Simulation summary

Neutral V_Ga in ScGaAlN3 in P3m1 (24-atom simulation cell) was studied in r²SCAN+rVV10 (remark: doubtful: the moment doesn't fit the electron count, so bands are partly filled on this k-mesh), where its computed largest eigenvalue gap in the neighborhood of the Fermi level equals 1.654 eV and its computed HOMO-LUMO energy gap ΔEHL equals 0.000 eV.

A nanosheet of ZnTiO2Cl2 was studied in SCAN, where its computed largest eigenvalue gap in the neighborhood of the Fermi level equals 2.521 eV and its computed HOMO-LUMO energy gap ΔEHL equals 2.521 eV.

beta-lutetium pyrosilicate was studied in PBE, where its computed largest eigenvalue gap in the neighborhood of the Fermi level equals 4.849 eV and its computed HOMO-LUMO energy gap ΔEHL equals 4.849 eV. Experimentally, Lu2Si2O7 (C2/m) has an optical gap of 7.15 eV (10 K, exciton peak in synchrotron VUV luminescence excitation).

Within r2SCAN, S_As in ZB gallium(III) arsenide (site fraction 1/16) is found to have a computed largest eigenvalue gap in the neighborhood of the Fermi level of 0.769 eV and a computed HOMO-LUMO energy gap ΔEHL of 0.000 eV. When undoped GaAs (ZnS type, F-43m) is measured, the band gap is 1.35 eV (298 K).

Within PBE, neutral H_i in rutile stannic oxide (24-atom simulation cell) is found to have a computed largest eigenvalue gap in the neighborhood of the Fermi level of 1.181 eV and a computed HOMO-LUMO energy gap ΔEHL of 0.000 eV. Experiment gives undoped SnO2 (P42/mnm) a band gap of 3.47 eV (298 K).

Within PBEsol0, In2AlPAs2 in P3m1 is found to have a computed largest eigenvalue gap in the neighborhood of the Fermi level of 1.702 eV and a computed HOMO-LUMO energy gap ΔEHL of 1.702 eV.

Mg3ZnO4 in Cm (under -1.5% of biaxial strain in the (11-20) plane) was studied in PBE, where its computed largest eigenvalue gap in the neighborhood of the Fermi level equals 2.263 eV and its computed HOMO-LUMO energy gap ΔEHL equals 2.263 eV.

Within RPBE, Sn substituting for Bi in Li2NbBiO6 in R-3 (14.3% Sn) is found to have a computed largest eigenvalue gap in the neighborhood of the Fermi level of 0.902 eV and a computed HOMO-LUMO energy gap ΔEHL of 0.000 eV.

Neutral Al_Ga (site 1 of 2) in InGa2AlO6 in R3 (40-atom simulation cell) was studied in LDA, where its computed largest eigenvalue gap in the neighborhood of the Fermi level equals 2.674 eV and its computed HOMO-LUMO energy gap ΔEHL equals 2.674 eV.

Within PBE, Al5P4As in R3m is found to have a computed largest eigenvalue gap in the neighborhood of the Fermi level of 1.332 eV and a computed HOMO-LUMO energy gap ΔEHL of 1.332 eV.

NaSi (sodium silicide) in C2/c was studied in HSE06@PBE, where its computed largest eigenvalue gap in the neighborhood of the Fermi level equals 1.744 eV and its computed HOMO-LUMO energy gap ΔEHL equals 1.744 eV.

Within PBE+D3, Ge_Ga (site 2 of 4) in Ga7P6As in Cm (site fraction 1/14) is found to have a computed largest eigenvalue gap in the neighborhood of the Fermi level of 0.844 eV and a computed HOMO-LUMO energy gap ΔEHL of 0.000 eV.